{"compound": "PbTiO3", "space_group": "#74", "method": "DFT (r2SCAN)", "cell volume per atom [A^3/atom]": 13.2, "expt.": "PbTiO3 (P4mm): volume 12.62 Å³/atom (298 K, diffraction)"}
{"compound": "Hf2SSeTe2", "space_group": "Imm2", "method": "DFT (PBEsol)", "bulk modulus [GPa]": 40}
{"compound": "TiMoSSe3", "space_group": "#156", "method": "BEEF-vdW", "cell volume per atom [A^3/atom]": 22.4}
{"compound": "CuInSb", "space_group": "#69", "method": "DFT (PBEsol)", "lowest optical phonon frequency at Γ (imaginary shown as negative) [cm⁻¹]": 59.37}
{"compound": "Mo6PtRh", "space_group": "#200", "method": "PET-OMAD-S (machine-learned potential)", "lowest optical phonon frequency at Γ (imaginary shown as negative) [cm⁻¹]": 95.41}
{"compound": "TiAu4", "space_group": "I4/mmm", "method": "DFT (r2SCAN)", "remark": "doubtful: it relaxed to a cell whose proportions differ from the given one's by over 8%", "N(E) within ~0.2 eV of E_F [states/eV per atom]": 0.412, "G_H [GPa]": 23.51, "Hill-averaged Young's modulus [GPa]": 66.50, "stiffness matrix element C11 [GPa]": 131.7, "stiffness matrix element C12 [GPa]": 122.3, "stiffness matrix element C13 [GPa]": 135.3}
{"compound": "TiRhPt", "space_group": "P63/mmc", "method": "vdW-DF-cx", "heat of formation [eV atom⁻¹]": -0.81}
{"compound": "Rb4OSe", "space_group": "#123", "method": "SevenNet-0 (machine-learned potential)", "remark": "without LO-TO splitting", "highest Γ-point phonon frequency [cm⁻¹]": 150}
{"compound": "Zr2TiPd2In3", "space_group": "#38", "method": "DFT (r2SCAN)", "cell volume per atom [A^3/atom]": 19.7}
{"compound": "Al3As2Sb", "space_group": "#119", "system": "at p = 6 GPa", "method": "PET-OMAD-S (machine-learned potential)", "Tr(κ_L)/3 at 300 K [W/(m K)]": 21.32, "lattice thermal conductivity perpendicular to the c axis at 300 K [W/(m K)]": 24.08, "isotopically pure lattice thermal conductivity κ_pure at 300 K, averaged over x, y and z [W/(m K)]": 21.49}
{"compound": "Rh6CuNiAl4", "space_group": "I4/mmm", "system": "-0.75% biaxial strain in the (100) plane", "method": "DFT (PBEsol)", "magnetic moment per atom [μB/atom]": 0.14}
{"compound": "GaAlS3", "space_group": "#9", "system": "+1.5% axial strain in the [001] direction", "method": "EV93", "calculated minimum direct band gap [eV]": 2.747}
{"compound": "LiGaSSe", "space_group": "#24", "system": "(010) in-plane biaxial strain of -3%", "method": "DFT (r2SCAN)", "cell volume per atom [A^3/atom]": 20.9}
{"compound": "ScAlN2", "space_group": "#115", "system": "(110) in-plane biaxial strain of -1%", "method": "DD-RSH-CAM", "calculated minimum direct band gap [eV]": 4.799}
{"compound": "ZrV2N", "space_group": "P4/nmm", "system": "on the lattice of ZrTa2N", "method": "hybrid DFT (HSE06)", "N(E) within ~0.2 eV of E_F [states/eV per atom]": 0.690}
{"compound": "RuCuAl2", "space_group": "Fm-3m", "method": "HSE12s", "N(E) within ~0.2 eV of E_F [states/eV per atom]": 0.301, "mean carrier speed at the Fermi energy [10⁵ m/s]": 9.349}
{"compound": "LaAu2Cu2", "space_group": "I4/mmm", "method": "PBEsol+SOC", "N(E) within ~0.2 eV of E_F [states/eV per atom]": 0.441}
{"compound": "BaCaGe4O10", "space_group": "#1", "method": "DFT (PBEsol)", "G_H [GPa]": 54.47, "Hill-averaged Young's modulus [GPa]": 141.1, "Γ-point frequency of the computational cell's topmost phonon branch [cm⁻¹]": 814.8, "Poisson's ratio (Voigt–Reuss–Hill average)": 0.296, "longitudinal wave velocity of the polycrystalline aggregate [km s⁻¹]": 5.892, "aggregate shear-wave velocity V_S [km s⁻¹]": 3.173}
{"compound": "CsNaCaH4", "space_group": "I4mm", "method": "DFT (PBEsol)", "lowest optical phonon frequency at Γ (imaginary shown as negative) [cm⁻¹]": -214.6, "average ε_∞": 3.438, "directionally averaged long-wavelength refractive index": 1.854, "birefringence n_∥ − n_⊥ relative to the optic axis": -0.010}
{"compound": "ScPt6Cu", "space_group": "#123", "method": "PET-OMat-S (machine-learned potential)", "heat of formation [eV atom⁻¹]": -0.57}
{"compound": "Mg2Au3Zn3", "space_group": "#38", "method": "DFT (PBEsol)", "remark": "without LO-TO splitting", "highest Γ-point phonon frequency [cm⁻¹]": 300}
{"compound": "LaTaSi3", "space_group": "#194", "method": "DFT (r2SCAN)", "heat of formation [eV atom⁻¹]": -0.64}
{"compound": "Ti5WGa2", "space_group": "I4/mmm", "method": "hybrid DFT (HSE06)", "lowest optical phonon frequency at Γ (imaginary shown as negative) [cm⁻¹]": 100.7}
{"compound": "NaGeP", "space_group": "R3m", "method": "r2SCAN+rVV10", "cell volume per atom [A^3/atom]": 21.3}